First-principles data

* HgPbSe2 (P-4m2): LDA E_f -0.16 eV per atom
* BTO (Amm2), +3% uniaxial strain along [010]: GW (G₀W₀@PBE) calculated band-gap energy 4.37 eV [experiment: unstrained BaTiO3 (P4mm): band gap 3.3 eV]
* NbCrN2 (P-6m2), no spin: PBE D(E) averaged from about 0.4 eV below to about 0.4 eV above EF 0.641 states/eV per atom
* Al3AgRu4Ti2 (P4mm): PBE (remark: doubtful: the k-mesh, or the interpolation on it, may be too coarse) D(E) averaged from about 0.2 eV below to about 0.2 eV above EF 0.449 states/eV per atom
* Hf3TiS8 (P2/m), +1.5% biaxial strain in the (001) plane, other dimensions held: PBE+D3(BJ) mean NN distance 2.505 Å, shortest Hf–neighbor distance in the first coordination shell 2.535 Å, longest Hf–X distance (X = first-shell neighbor) 2.544 Å
* B1 scandium arsenide, +1% biaxial strain in the (001) plane: PBE ρ_calc 4.738 g/cm3, mean NN distance 2.735 Å, shortest As–neighbor distance in the first coordination shell 2.735 Å, longest As–X distance (X = first-shell neighbor) 2.771 Å, (001) out-of-plane strain -0.334 %
* InLiBa2O4 (P4/mmm): HSE06@PBE calculated Eg (direct) 3.409 eV
* CsCl-type potassium bromide: PET-OMat-S (machine-learned potential) cell volume per atom 33.0 Å^3/atom [experiment: KBr (Fm-3m): volume 35.94 Å³/atom (diffraction)]
* ordered In0.5Ga0.5Se (P4/ncc): rev-vdW-DF2 ρ_calc 5.504 g/cm3, mean NN distance 2.594 Å, lattice constant a 8.189 Å, unit-cell edge length c 6.163 Å, smallest separation between any gallium atom and another atom 2.433 Å
* alpha-quartz germania: MACE-MPA-0 (machine-learned potential) energy relative to the P3121 phase 0.00 meV per atom
* Gd2SeP (R-3m), +1.5% biaxial strain in the (0001) plane: PBEsol (0001) out-of-plane strain -1.280 %
* Zn2MgO3 (P6_3mc), +3% biaxial strain in the (10-10) plane: HSE06@PBE calculated Eg (direct) 2.840 eV [experiment: Zn2MgO3 (alloy, P63mc): band gap 3.99 eV (film, optical transmission)]
* CdSnPBi (R3m): PBEsol E_f 0.03 eV per atom
* LaB6 (Pm-3m), at 4 GPa: LDA cell volume per atom 9.7 Å^3/atom [experiment: LaB6 (Pm-3m) at ambient pressure: volume 10.26 Å³/atom (diffraction)]
* CuAu-type PtNi: PBEsol D(E) averaged from about 0.2 eV below to about 0.2 eV above EF 1.494 states/eV per atom, mean Fermi velocity ⟨vF⟩ 3.143 10⁵ m/s, spin polarization P close to the Fermi level -44.53 %, largest local spin magnetic moment μ_spin 0.691 Bohr magnetons, energy relative to the CuPt-type phase -42.51 meV per atom [experiment: Ni0.5Pt0.5 (alloy, Fm-3m): ordered moment 0.28 μB (for Ni, magnetic diffuse neutron scattering)]
* SbVTe4, sheet, +3% uniaxial strain in its plane, at right angles to a shortest lattice vector: PBE D(E) averaged from about 0.2 eV below to about 0.2 eV above EF 0.482 states/eV per atom, spin polarization P close to the Fermi level 22.86 %, largest local spin magnetic moment μ_spin 1.351 Bohr magnetons, σ2D (uniaxial, tensile positive) 1.275 N/m